Simulation summary

Compound; Symmetry; Case; experimental value; Theory; Remark; Result
Al2Ga3N3O3; Pmm2; -; -; MACE-MPA-0 (machine-learned potential); -; cell volume per atom 12 A^3/atom
Sr2CuRuFe2Si4; C222; -; -; r2SCAN meta-GGA; -; "theoretical density 5.335 g/cm3; mean nearest-neighbor separation 2.545 angstrom; lattice parameter along the a axis 5.814 angstrom; unit-cell edge length b 10.39 angstrom; c-axis lattice parameter 5.808 angstrom; avg. NN distance at the Cu site (4 neighbors) 2.426 angstrom"
Li2CdSiSe4; I-4; -2.4% axial strain along [100] at fixed cross-section; -; HSE06 hybrid DFT; without LO-TO splitting; highest-frequency Γ mode without LO–TO splitting 426 cm^-1
GaAg3; P-6m2; -; -; HSE06 hybrid DFT; -; density of states within about 0.2 eV of the Fermi energy 0.226 states/eV per atom
ordered Hg0.2Zn0.8Te; R3m; -1.5% strain applied along the [1-100] axis; -; r2SCAN meta-GGA; without LO-TO splitting; highest-frequency Γ mode without LO–TO splitting 196 cm^-1
Ga4AlN4As; Imm2; -; -; HSE06 hybrid DFT; -; calculated VBM–CBM gap 0.0 eV
delta-Sb2Te; -; -1.6% strain applied along the [1-100] axis; -; r²SCAN+D3(BJ); -; calculated VBM–CBM gap 0.0 eV
NbTi5C6; P-3m1; +1.5% strain applied along the [0001] axis; -; r2SCAN meta-GGA; without LO-TO splitting; highest-frequency Γ mode without LO–TO splitting 725 cm^-1
Ag2CuIn; I4/mmm; on the lattice of Pd2CuIn; -; PET-OMat-S (machine-learned potential); -; lowest optical phonon frequency at Γ (imaginary shown as negative) 117.7 cm^-1
Ga2Al2N3As; Cmm2; -; -; mBEEF; -; cell volume per atom 13 A^3/atom
FrRbAg2Te2; P-3m1; external pressure of 4.5 GPa; -; HSE06 hybrid DFT; -; ΔV/V0 -14.15 %
Sb3AlNAs3; Cm; biaxial ε∥ = -3%, (001) plane; -; DFT (PBEsol); -; "longest center-to-vertex distance in the Al coordination polyhedron 1.855 angstrom; out-of-plane strain normal to (001) 2.832 %"
ordered Sc0.25In0.5Al0.25N; P2/m; -; -; TASK; -; hole conductivity effective mass (directional harmonic mean) 0.471 m_e
FePt; P4/nmm; -; FePt (P4/mmm): saturation moment per atom = 1.7 μB (magnetization); LDA+SOC; -; magnetic moment 1.4 μB/atom
C49 TiSi2; Cmcm; +4.5% strain applied along the [001] axis; unstrained TiSi2 (C49, Cmcm): band gap = 0 eV (metallic, no gap); rMS-RPBEl; -; calculated VBM–CBM gap 0.0 eV
Ca6GeO8; Fm-3m; -; -; DFT (PBEsol); -; "longitudinal sound velocity vl (polycrystalline) 7.673 km/s; vt (polycrystal) 4.521 km/s; Debye characteristic temperature from elastic data 623.8 K"
ordered RbCd0.5Zn0.5Sb; P-6m2; -; -; BEEF-vdW; -; "elastic modulus C44 9.36 GPa; isotropic Poisson ratio (VRH) 0.233; longitudinal sound velocity vl (polycrystalline) 2.975 km/s; vt (polycrystal) 1.755 km/s; Debye characteristic temperature from elastic data 171.7 K"
CdLaZnIn2; I4mm; -; -; DFT (PBEsol); -; "elastic modulus C33 107.4 GPa; elastic modulus C44 44.23 GPa; ħω_p (directional average) 3.812 eV; Drude plasma frequency for light polarized in the basal plane 4.379 eV; Drude ħω_p (c-axis component) 2.294 eV; (ρλ)_avg over directions 25.23 10⁻¹⁶ Ω m²"
LaHBr2; R3m; -; -; optB88-vdW; -; "GH 16.77 GPa; VRH Young's modulus 41.83 GPa; elastic modulus C11 86.10 GPa; elastic modulus C12 21.41 GPa; elastic modulus C13 9.92 GPa; elastic modulus C33 29.76 GPa"
Ti3Zn2Ga; P4/mmm; biaxial ε∥ = -1.5%, (001) plane; -; HISS; -; lowest optical phonon frequency at Γ (imaginary shown as negative) 104.8 cm^-1
Rb3AgBr2; I4/mmm; on the lattice of Cs3AgBr2; -; HSE06 hybrid DFT; -; calculated min. direct gap 2.214 eV
ordered Ga0.8Al0.2N; I-4m2; -; -; GFN1-xTB (tight binding); -; cell volume per atom 13 A^3/atom
La2AlSi2; Immm; -; -; r2SCAN meta-GGA; -; "λep 0.686; electronic mean free path at T = 300 K 3.801 nm"
ZnCN2; I-42d; external pressure of 2 GPa; -; HSE06 hybrid DFT; -; ΔV/V0 -3.271 %